At the PBEsol level, Rb₂TeS₂ in No. 36 shows a volume of 31 Å³ per atom.
According to HSE06, SnGeSi in P3m1 has a volume of 26 Å³ per atom.
According to GFN1-xTB (tight binding), 1T-niobium diselenide in No. 164 (uniaxial strain ε = +1.5% along [11̄00]) has a volume of 17 Å³ per atom. When unstrained NbSe2 (P-6m2) is measured, the volume is 22.24 Å³/atom (diffraction).
At the PBEsol level, BAlAs₂ in No. 25 ((001) plane strained biaxially by +3%) shows a volume of 18 Å³ per atom.
According to MACE-MPA-0 (machine-learned potential), Ta3MoZn2C2 in P3m1 has a volume of 14 Å³ per atom.
At the r²SCAN+SOC level, Rb2TeO3 in P321 (-1.5% biaxial strain in the (0001) plane) shows a volume of 23 Å³ per atom. Experiment gives unstrained Rb2TeO3 (C2/m) a volume of 22.73 Å³/atom (diffraction).
At the HSE06 level, Zn₂BN₂Cl in No. 15 shows a volume of 14 Å³ per atom.
According to SCC-DFTB (tight binding), cubic diamond (carbon) ((110) plane strained biaxially by +1.2%) has a volume of 6 Å³ per atom. In experiments on unstrained C (Fd-3m), the volume is 5.67 Å³/atom (diffraction).
At the LDA level, PbCdSn₂Se₄ in No. 47 shows a volume of 25 Å³ per atom.
At the r²SCAN+rVV10 level, K₂NaAsBr₂Cl₄ in No. 139 shows a volume of 28 Å³ per atom.
At the PBEsol level, Li₂CaOS in No. 123 shows a volume of 14 Å³ per atom.
According to r2SCAN, Ca₄SnP in No. 123 has a volume of 31 Å³ per atom.
According to PET-OMat-S (machine-learned potential), La₃Y₃InGa₂Ge₃ in No. 5 ((001) plane strained biaxially by +3%) has a volume of 28 Å³ per atom.
According to PBEsol, Sc₂Ti₂O₇ in No. 12 has a volume of 13 Å³ per atom.
At the PBEsol level, NaLi₂Tl₂Br₅ in No. 8 shows a volume of 28 Å³ per atom.
According to HSE12+SOC, Mg₂PdPtH₈ in No. 12 has a volume of 9 Å³ per atom.
At the LDA level, Hf₂RhAu₃ in No. 99 (uniaxial strain ε = +1% along [110]) shows a volume of 17 Å³ per atom.
At the MS-B86bl level, dimanganese antimonide in No. 129 (remark: not the ground state; doubtful) shows a volume of 18 Å³ per atom. When Mn2Sb (P4/nmm) is measured, the volume is 18.17 Å³/atom (diffraction).
At the LDA level, KSr₂AsO in No. 123 shows a volume of 24 Å³ per atom.
At the r2SCAN level, NiPt₂Rh in No. 123 shows a volume of 14 Å³ per atom.
According to PBEsol, Zr₄N₃ in No. 139 has a volume of 14 Å³ per atom.
At the PBEsol level, In3GaN4 in R-3m shows a volume of 12 Å³ per atom.
According to LDA, Au₂BrI in No. 113 has a volume of 27 Å³ per atom.
At the r2SCAN level, Zn2AsI in I-42d shows a volume of 27 Å³ per atom.